Computed values

rSCAN predicts that Ni in #139 has a net spin moment of 0.0 μB per atom. In experiments on Ni (Fm-3m), the saturation moment per atom is 0.6 μB (bulk).

DFT-r2SCAN gives Ti2MnCo in P4/mmm a net spin moment of 0.1 μB per atom.

optB86b-vdW gives Pd6FeMn in #123 (keeping the MnFeNi6 lattice) a net spin moment of 1.0 μB per atom.

DFT-PBE gives MnHfP in #62 a net spin moment of 0.6 μB per atom. When it is measured, the saturation moment per atom is 0.6667 μB (orthorhombic TiNiSi-type, 2 K, magnetometry).

DFT-PBE gives Ga3CrSr in #11 a net spin moment of 0.0 μB per atom.

DFT-r2SCAN gives CoCaP2O7 in #2 a net spin moment of 0.0 μB per atom.

DFT (LDA) gives NiFe4 in #69 ((001)-plane biaxial strain: -1.5%) a net spin moment of 1.7 μB per atom. As measured, unstrained Fe0.8Ni0.2 (alloy) has a saturation moment per atom of 2.22 μB.

PBE+U gives SrVGe2O7 in Cmcm a net spin moment of 0.1 μB per atom.

DFT-PBEsol gives AlCo3 in #71 a net spin moment of 1.1 μB per atom.

DFT-r2SCAN predicts that NiCrSe2 in #164 (+1.6% axial strain in the [1-100] direction) has a net spin moment of 0.5 μB per atom.

DFT-PBEsol gives CuCo9 in #38 a net spin moment of 1.4 μB per atom.

DFT-PBE gives Al2CuTlO4 in #187 a net spin moment of 0.0 μB per atom.

DFT-PBEsol gives an isolated sheet of Mn2AsPSe6 (keeping the Mn2AsPS6 lattice) (remark: doubtful: a control may not isolate what it is meant to, or may not be quite as described) a net spin moment of 0.4 μB per atom.

LDA (VWN) predicts that Cu2CdSnO4 in P-3m1 has a net spin moment of 0.0 μB per atom.

DFT-PBEsol predicts that FeLaO3 in #221 has a net spin moment of 0.5 μB per atom. As measured, FeLaO3 (orthorhombic perovskite, Pnma) has a saturation moment per atom of 0.0088 μB (single crystal, in a saturating field, weak ferromagnetic moment of canted antiferromagnet, bulk).

DFT-PBEsol gives LiNbO3-type SnMnO3 ((0001)-plane biaxial strain: -2%) a net spin moment of 0.0 μB per atom.

DFT-r2SCAN predicts that ordered Ta0.5Nb0.5MoCo4 in #156 (+1% axial strain in the [1-100] direction) (remark: doubtful) has a net spin moment of 1.2 μB per atom.

DFT-PBE predicts that Mn4SnN4 in P-43m (remark: doubtful) has a net spin moment of 0.9 μB per atom.

DFT-PBE gives Ga2FeCr in #123 (+2.4% axial strain in the [110] direction) a net spin moment of 0.0 μB per atom.

HSEsol predicts that monoclinic MnSb2S4 in C2/m (+1.5% biaxial strain in the (001) plane) has a net spin moment of 0.7 μB per atom.

DFT-PBEsol gives Nd2ZnTiO6 in P4/mmm (at 5 GPa) a net spin moment of 0.6 μB per atom.

DFT-r2SCAN gives SnFe2PbO6 in #123 a net spin moment of 0.8 μB per atom.

DFT-PBEsol gives AlNi in #187 (keeping the NiPt lattice) a net spin moment of 0.0 μB per atom.

DFT-r2SCAN predicts that NiFeN in #123 ((001)-plane biaxial strain: +0.5%) has a net spin moment of 1.0 μB per atom.

DFT-PBE predicts that In3FeY10 in #194 has a net spin moment of 0.0 μB per atom.

PBE+U predicts that GaCrMn4O7 in #194 has a net spin moment of 0.0 μB per atom.

DFT-PBEsol gives ordered Na0.5Li0.5MnO2 in #25 a net spin moment of 1.0 μB per atom.

DFT-PBEsol predicts that ReFeAs in P-62m (at 10 GPa) has a net spin moment of 0.1 μB per atom.

DFT-PBE gives Mn3Te4 in #166 (keeping the Pt3Te4 lattice) a net spin moment of 1.0 μB per atom.

DFT-PBEsol gives Co5Pd3 in Pm (+1% biaxial strain in the (100) plane, other dimensions held) a net spin moment of 1.2 μB per atom.

LDA+U gives NiKNaF4 in #107 ((001)-plane biaxial strain: +1.2%) a net spin moment of 0.3 μB per atom.

DFT-PBE gives Zn3NiHf2 in #194 a net spin moment of 0.0 μB per atom.